Calculated properties

AlKTe<sub>2</sub> (space group P2<sub>1</sub>2<sub>1</sub>2<sub>1</sub>, #19) by HSEsol -> theoretical least direct gap 3.34 eV, density 3.81 g/cm³
In<sub>2</sub>SrP<sub>2</sub> (space group R-3m, #166) by HSE -> theoretical least direct gap 0.85 eV
LaSrNaBr<sub>6</sub> (space group P3, #143) by HSE -> theoretical least direct gap 5.12 eV
Fe<sub>2</sub>PO<sub>4</sub>F<sub>3</sub> (space group C2, #5) by GGA-PBE -> theoretical least direct gap 1.65 eV
AgCs<sub>3</sub>Cl<sub>4</sub> (space group I-43m, #217) by HSE -> theoretical least direct gap 5.06 eV
AlIn<sub>2</sub>I<sub>7</sub> (space group P1, #1) by HSE -> theoretical least direct gap 3.15 eV
FrTaCl6 (space group F-43m) by HSEsol -> theoretical least direct gap 4.10 eV, theoretical band gap with spin-orbit coupling 4.04 eV, density 3.60 g/cm³, energy above competing phases -80 meV/atom
Gd2Hf4O11 (space group C222) by r²SCAN -> theoretical least direct gap 3.80 eV
YBi2O4Br (space group P4/mmm) by HSE -> theoretical least direct gap 2.82 eV
ordered Cs<sub>0.5</sub>Rb<sub>1.5</sub>Se (space group Pmc2<sub>1</sub>, #26) by HSE -> theoretical least direct gap 2.82 eV
TaHfInO<sub>6</sub> (space group P312, #149) by HSE -> theoretical least direct gap 5.07 eV, density 8.79 g/cm³, energy above competing phases 150 meV/atom
Ba2LaI7 (space group R-3m) by HSE -> theoretical least direct gap 3.93 eV
Au<sub>3</sub>CsO<sub>2</sub> (space group P-3m1, #164) by HSE -> theoretical least direct gap 3.03 eV
MgCs<sub>2</sub>F<sub>4</sub> (space group I4/mmm, #139) by r2SCAN0 -> theoretical least direct gap 9.93 eV, density 4.79 g/cm³, energy above competing phases 5 meV/atom
BiBaO<sub>2</sub>Cl (space group Cmcm, #63) by HSE -> theoretical least direct gap 4.36 eV [experiment: band gap 3.71 eV (powder, UV-vis diffuse reflectance)]
SrAg2O4 (space group Cmmm) by HSE -> theoretical least direct gap 2.61 eV